Simulation summary

We ran revPBE+D3 on inverse spinel copper(II) ferrite (space group Imma) (remark: D3 may have made this false) and found that its magnetic moment is 0.14 Bohr magnetons per atom. In experiments on CuFe2O4 (spinel), the saturation moment per atom is 0.186 μB. We ran PBE on Re2C (space group P63/mmc) and found that its formation enthalpy is -0.05 eV atom⁻¹. When AuCu3-type YbIn₃ is calculated with vdW-DF2, the formation enthalpy is -0.23 eV atom⁻¹. When Na2In2GeS6 (space group Cc) is calculated with HSEsol, the formation enthalpy is -0.87 eV atom⁻¹. We ran r2SCAN0 on NiWO4 (space group P2/c) (on the r2SCAN+U structure) and found that its theoretical band-gap energy is 5.25 eV. In the lab, NiWO4 (P2/c) shows an optical gap of 3.0 eV (from a Tauc plot that assumes an indirect gap, at room temperature, by optical absorption, on a platelet of compacted powder). When Y-cesium tin triiodide (using the r2SCAN-rVV10 relaxed structure) is calculated with HSE06, the theoretical band-gap energy is 2.67 eV. We ran BEEF-vdW on LiCa3OsO6 (space group R-3c) and found that its volume per atom is 12.6 Å3/atom. Experiment gives LiCa3OsO6 (R-3c) a volume of 12.17 Å³/atom (290 K, diffraction). When beta-ferrous sulphate is calculated with r2SCAN0, the formation enthalpy is -1.74 eV atom⁻¹. Measurements on FeSO4 (phase not stated) find a formation enthalpy of -928.4 kJ/mol (298 K).